Computed values

## PtMnTe (R3m, No. 160), -0.5% uniaxial strain parallel to [1-100]
r2SCAN results
c lattice constant: 10.96 Å
density: 9.975 g/cm^3
average nearest-neighbor distance: 2.722 Å
min. Pt–1NN distance: 2.720 Å
distance from platinum to the furthest atom in its first coordination sphere: 2.746 Å

## Pb₇S₃SeTe₃ (R3m, No. 160), -4.5% (10-10) biaxial strain
r2SCAN results
c lattice constant: 72.19 Å
density: 8.093 g/cm^3
average nearest-neighbor distance: 2.940 Å
min. S–1NN distance: 2.798 Å
distance from sulfur to the furthest atom in its first coordination sphere: 3.422 Å
lattice strain Δd/d0 of the (10-10) planes: 6.270 %

## infinite-layer SrCuO2 (P4/mmm), -3.6% biaxial strain in the (100) plane
r2SCAN results
c lattice constant: 3.324 Å
density: 6.065 g/cm^3
average nearest-neighbor distance: 2.070 Å
min. Sr–1NN distance: 2.512 Å
distance from strontium to the furthest atom in its first coordination sphere: 2.603 Å
lattice strain Δd/d0 of the (100) planes: 2.557 %
measured: unstrained SrCuO2 (Cmcm): density 5.32 g/cm³ (single crystal, X-ray density); unstrained SrCuO2 (P4/mmm): a = 3.928, c = 3.433 Å

## C₅H₄N₂O₃Te₂ (P-1, No. 2)
rVV10 results
remark: doubtful
c lattice constant: 9.564 Å

## In₈La₂SrBa₅ (I4/mmm, No. 139), -1% (100) biaxial strain
r2SCAN results
c lattice constant: 32.96 Å
density: 5.768 g/cm^3
average nearest-neighbor distance: 3.507 Å
min. Ba–1NN distance: 3.526 Å
distance from barium to the furthest atom in its first coordination sphere: 4.270 Å
lattice strain Δd/d0 of the (100) planes: 0.397 %

## RbYbSe2 (R-3m), +0.5% biaxial strain in the (0001) plane
HSE06 results
c lattice constant: 23.74 Å
density: 5.801 g/cm^3
lattice strain Δd/d0 of the (0001) planes: -0.299 %
measured: unstrained RbYbSe2 (R-3m): a = 4.137, c = 23.643 Å (single crystal, 200 K, single-crystal X-ray diffraction)

## CoSn₂ (cobalt distannide) (I4/mcm, No. 140), +2% uniaxial strain parallel to [100]
r2SCAN results
c lattice constant: 5.406 Å
density: 8.983 g/cm^3
average nearest-neighbor distance: 2.710 Å
min. Sn–1NN distance: 2.713 Å
distance from tin to the furthest atom in its first coordination sphere: 3.450 Å
average transverse strain: -0.404 %
measured: unstrained CoSn2 (C16 (CuAl2 type), I4/mcm): a = 6.361, c = 5.452 Å (X-ray diffraction)

## PtSrCl₆ (R-3m, No. 166)
r2SCAN+D3(BJ) results
c lattice constant: 7.577 Å
density: 4.006 g/cm^3
average nearest-neighbor distance: 2.413 Å

## Ta₄Zr₂TiHfGe₄ (P4mm, No. 99), -1% uniaxial strain parallel to [100]
r2SCAN results
c lattice constant: 14.69 Å
density: 10.85 g/cm^3
average nearest-neighbor distance: 2.742 Å
min. Hf–1NN distance: 2.789 Å
distance from hafnium to the furthest atom in its first coordination sphere: 2.799 Å
average transverse strain: 0.429 %

## Sc6NiPt3Cu6 (P-6), at 6 GPa
r2SCAN results
remark: doubtful
c lattice constant: 6.992 Å

## P (P42/mnm)
r2SCAN+D3(BJ) results
remark: doubtful
c lattice constant: 5.932 Å

## As₄S₃ (tetraarsenic trisulfide) (R-3m, No. 166)
r2SCAN+rVV10 results
remark: doubtful: two programs disagree under rev-vdW-DF2
c lattice constant: 39.79 Å

## FeGe₂ (iron digermanide) (I4/mcm, No. 140), +3% uniaxial strain parallel to [100]
r2SCAN results
c lattice constant: 4.893 Å
density: 7.561 g/cm^3
average nearest-neighbor distance: 2.527 Å
min. Fe–1NN distance: 2.446 Å
distance from iron to the furthest atom in its first coordination sphere: 2.598 Å
average transverse strain: -0.143 %
measured: unstrained FeGe2 (CuAl2 type, I4/mcm): a = 5.911, c = 4.951 Å; unstrained FeGe2 (tetragonal, I4/mcm): density 7.7 g/cm³

## Ti₂FeSi₂ (P4/mbm, No. 127), +0.5% (100) biaxial strain
PBEsol results
c lattice constant: 3.800 Å
density: 5.046 g/cm^3
average nearest-neighbor distance: 2.390 Å
min. Ti–1NN distance: 2.507 Å
distance from titanium to the furthest atom in its first coordination sphere: 3.165 Å
lattice strain Δd/d0 of the (100) planes: -0.438 %

## Sn₂Mn₂Lu (I4/mmm, No. 139), -4.5% (100) biaxial strain
PBEsol results
remark: not the ground state
c lattice constant: 11.12 Å
density: 8.862 g/cm^3
average nearest-neighbor distance: 2.688 Å
min. Sn–1NN distance: 2.544 Å
distance from tin to the furthest atom in its first coordination sphere: 2.689 Å
lattice strain Δd/d0 of the (100) planes: 6.379 %

## Cu₉Pd₂Pt (P4/mmm, No. 123), -1% uniaxial strain parallel to [100]
r2SCAN results
c lattice constant: 11.10 Å
density: 10.89 g/cm^3
average nearest-neighbor distance: 2.594 Å
min. Pd–1NN distance: 2.594 Å
distance from palladium to the furthest atom in its first coordination sphere: 2.614 Å
average transverse strain: 0.422 %

## Ni₆Nb₇ mu phase, -1% uniaxial strain parallel to [1-100]
r2SCAN results
c lattice constant: 26.86 Å
density: 8.996 g/cm^3
average nearest-neighbor distance: 2.550 Å
min. Nb–1NN distance: 2.545 Å
distance from niobium to the furthest atom in its first coordination sphere: 3.147 Å
average transverse strain: 0.303 %

## NbTe₄ (niobium tetratelluride) (P4/mcc, No. 124), +0.75% (100) biaxial strain
r2SCAN results
c lattice constant: 6.991 Å
density: 6.552 g/cm^3
average nearest-neighbor distance: 2.903 Å
min. Te–1NN distance: 2.900 Å
distance from tellurium to the furthest atom in its first coordination sphere: 2.992 Å
lattice strain Δd/d0 of the (100) planes: -0.286 %
measured: unstrained NbTe4 (P4/mcc): a = 6.502, c = 6.836 Å (295 K, powder XRD)

## MnNiCa₃O₆ (R-3c, No. 167), -2.4% (11-20) biaxial strain
r2SCAN results
remark: not the ground state
c lattice constant: 10.26 Å
density: 4.479 g/cm^3
average nearest-neighbor distance: 2.027 Å
min. Ni–1NN distance: 2.077 Å
distance from nickel to the furthest atom in its first coordination sphere: 2.108 Å
lattice strain Δd/d0 of the (11-20) planes: 1.669 %
measured: unstrained MnNiCa3O6 (K4CdCl6 type, R-3c): a = 9.096, c = 10.567 Å

## Co₃MoSi₄ (R3, No. 146), -3% (10-10) biaxial strain
r2SCAN results
c lattice constant: 7.777 Å
density: 7.028 g/cm^3
average nearest-neighbor distance: 2.285 Å
min. Mo–1NN distance: 2.371 Å
distance from molybdenum to the furthest atom in its first coordination sphere: 2.822 Å
lattice strain Δd/d0 of the (10-10) planes: 2.745 %

## Cs2RuCl5Br (I4mm), +1.5% uniaxial strain along [100]
r2SCAN results
c lattice constant: 10.21 Å
density: 3.696 g/cm^3
average nearest-neighbor distance: 2.654 Å
min. Cl–1NN distance: 2.339 Å
distance from chlorine to the furthest atom in its first coordination sphere: 2.360 Å
average transverse strain: -0.401 %

## CO2-III (Cmce)
HSE06+D3 results
c lattice constant: 6.562 Å
density: 1.606 g/cm^3
average nearest-neighbor distance: 1.162 Å
measured: CO2 (cubic, Pa-3): density 1.56 g/cm³ (194 K)

## PtSn₂S₆ (P-3m1, No. 164)
r2SCAN+D3(BJ) results
remark: doubtful: two programs disagree under rev-vdW-DF2
c lattice constant: 17.06 Å

## Sc₅PSe₄ (I4/m, No. 87), -1.6% uniaxial strain parallel to [100]
r2SCAN results
c lattice constant: 5.436 Å
density: 4.736 g/cm^3
average nearest-neighbor distance: 2.618 Å
min. Sc–1NN distance: 2.516 Å
distance from scandium to the furthest atom in its first coordination sphere: 2.899 Å
average transverse strain: 0.344 %

## Ta2Zn (Fmmm)
r2SCAN results
remark: doubtful: two programs disagree under PBEsol
c lattice constant: 13.14 Å

## scheelite-type barium molybdate(VI), -1.5% uniaxial strain parallel to [100]
HSE06 results
c lattice constant: 12.83 Å
density: 4.906 g/cm^3
average nearest-neighbor distance: 1.926 Å
min. Ba–1NN distance: 2.753 Å
distance from barium to the furthest atom in its first coordination sphere: 2.792 Å
average transverse strain: 0.561 %
measured: unstrained BaMoO4 (scheelite, I41/a): a = 5.56, c = 12.76 Å, density 4.975 g/cm³

## Al₄SnRhSc (P4/mmm, No. 123), +0.5% (100) biaxial strain
r2SCAN results
c lattice constant: 6.858 Å
density: 4.941 g/cm^3
average nearest-neighbor distance: 2.655 Å
min. Sc–1NN distance: 2.992 Å
distance from scandium to the furthest atom in its first coordination sphere: 3.029 Å
lattice strain Δd/d0 of the (100) planes: -0.244 %

## HfBa₂GeO₆ (P4/mmm, No. 123), -1% uniaxial strain parallel to [100]
PBEsol results
c lattice constant: 7.925 Å
density: 7.885 g/cm^3
average nearest-neighbor distance: 2.126 Å
min. O–1NN distance: 1.860 Å
distance from oxygen to the furthest atom in its first coordination sphere: 2.045 Å
average transverse strain: 0.233 %

## PrTiGe (P4/nmm), +0.8% biaxial strain in the (100) plane
PBEsol results
c lattice constant: 7.813 Å
density: 6.866 g/cm^3
average nearest-neighbor distance: 2.793 Å
min. Ti–1NN distance: 2.679 Å
distance from titanium to the furthest atom in its first coordination sphere: 2.845 Å
lattice strain Δd/d0 of the (100) planes: -1.903 %
measured: unstrained PrTiGe (P4/nmm): a = 4.136, c = 7.913 Å (powder X-ray diffraction)

## Ga₅AsSb₄ (I-4, No. 82), +1.5% (110) biaxial strain
HSE06 results
c lattice constant: 6.134 Å
density: 5.375 g/cm^3
average nearest-neighbor distance: 2.580 Å
min. Ga–1NN distance: 2.496 Å
distance from gallium to the furthest atom in its first coordination sphere: 2.686 Å
lattice strain Δd/d0 of the (110) planes: -0.941 %

## CuAgTa (P4/nmm, No. 129), -0.5% uniaxial strain parallel to [100]
r2SCAN results
c lattice constant: 12.21 Å
density: 12.41 g/cm^3
average nearest-neighbor distance: 2.746 Å
min. Ta–1NN distance: 2.771 Å
distance from tantalum to the furthest atom in its first coordination sphere: 3.018 Å
average transverse strain: 0.172 %

## Sn₈GePb₇ (P-4, No. 81), -1.6% (110) biaxial strain
r2SCAN results
c lattice constant: 13.17 Å
density: 7.002 g/cm^3
average nearest-neighbor distance: 2.830 Å
min. Pb–1NN distance: 2.759 Å
distance from lead to the furthest atom in its first coordination sphere: 2.967 Å
lattice strain Δd/d0 of the (110) planes: 1.321 %